Computed values

We ran DFT (LDA) on a thin (100)-oriented layer of Pd2PtCo3O6 (palladium platinum cobalt oxide) (about 13 Å thick (on the ordered crystal's own axes), with S for the outermost O) and found that its calculated bandgap is 0.00 eV.
We ran DFT-PBEsol on CsNiCl3 [P63/mmc] and found that its calculated bandgap is 0.93 eV. Experiment gives it an optical gap of 3.51 eV (powder, diffuse reflectance).
When the (100) surface of Li3PS4 [I-42m] (11.1 Å film) is calculated with DFT-PBEsol, the calculated bandgap is 2.24 eV.
When the (10-10) surface of SnSi3 [P-3m1] (10.5 Å film, hydrogen-capped) is calculated with DFT-PBE, the calculated bandgap is 0.31 eV.
We ran DFT-PBEsol on an isolated sheet of ordered MgI0.25Br1.75 and found that its calculated bandgap is 4.62 eV.
When sphalerite (SZn) is calculated with HSE06@PBE, the calculated bandgap is 3.17 eV. Experiment gives SZn (F-43m) a band gap of 3.6 eV (β, 0 K).
We ran DFT-PBEsol on the (10-10) surface of TaN (tantalum nitride) [P-62m] (6.0 Å film) and found that its calculated bandgap is 0.00 eV. In experiments on bulk TaN (ε, hexagonal, P-62m), the band gap is 0 eV (a metal, no gap).
We ran WC on a (10-10)-oriented wurtzite InSb surface (16.2 Å film) and found that its calculated bandgap is 0.24 eV. When bulk InSb (cubic, F-43m) is measured, the band gap is 0.18 eV (300 K).
When an isolated sheet of ordered In0.25Ga0.75Se [Cm] (2 layers) is calculated with MS2, the calculated bandgap is 1.73 eV.
We ran DFT-PBE on the (11-20) surface of CdZnSeTe [P3m1] (8.6 Å film) and found that its calculated bandgap is 1.74 eV.
When the (100) surface of ZrMoIr2Si2 (zirconium molybdenum iridium silicide) [Pmn21] (3.8 Å film) is calculated with DFT-PBEsol, the calculated bandgap is 0.00 eV.
When a (110)-oriented GeIrRuSi surface [P4mm] (10.3 Å film) is calculated with AM05, the calculated bandgap is 0.00 eV.
When an isolated sheet of ordered GeS0.5Se0.5 [P21/m] (1 layer) is calculated with DFT (LDA), the calculated bandgap is 1.26 eV. Measurements on bulk GeS0.5Se0.5 (alloy, Pnma) find a band gap of 1.38 eV (polarised absorption and photoreflectance).
When a (001)-oriented C49 Si2Zr surface (9.2 Å film) is calculated with DFT (LDA), the calculated bandgap is 0.00 eV. When bulk Si2Zr (Cmcm) is measured, the band gap is 0 eV (metallic, no gap).
When ordered LuAl0.5Ga0.5O3 [Cm] is calculated with HSE06@PBE, the calculated bandgap is 5.62 eV.
When a (100)-oriented ordered AlSe0.5S0.5 surface [Pmn21] (9.4 Å film) is calculated with DFT-PBE, the calculated bandgap is 1.05 eV.
We ran DFT-PBEsol on SSe3 [Im-3m] and found that its calculated bandgap is 0.00 eV.
We ran revPBE+D3(BJ) on a (110)-oriented intermetallic AuIn surface [P4/mmm] (15.6 Å film) and found that its calculated bandgap is 0.00 eV. Experiment gives bulk AuIn (phase not stated) a band gap of 0 eV (a metal, no gap).
When ScInSi2O7 [C2] is calculated with DFT (r2SCAN), the calculated bandgap is 4.29 eV.
We ran DFT (r2SCAN) on an isolated sheet of MoO2 (molybdenum oxide) and found that its calculated bandgap is 1.10 eV.
When a (11-20)-oriented intermetallic CoAg surface [P-6m2] (4.0 Å film) is calculated with DFT-PBEsol, the calculated bandgap is 0.00 eV.
When the (010) surface of VWSi4 (vanadium tungsten silicide) [Cmmm] (15.6 Å film) is calculated with DFT-PBEsol, the calculated bandgap is 0.00 eV.
We ran DFT (LDA) on TaVMo2O11 (tantalum vanadium molybdenum oxide) [R3m] and found that its calculated bandgap is 1.30 eV.
When SiGe5C6 [P31m] is calculated with DFT-PBEsol, the calculated bandgap is 2.29 eV.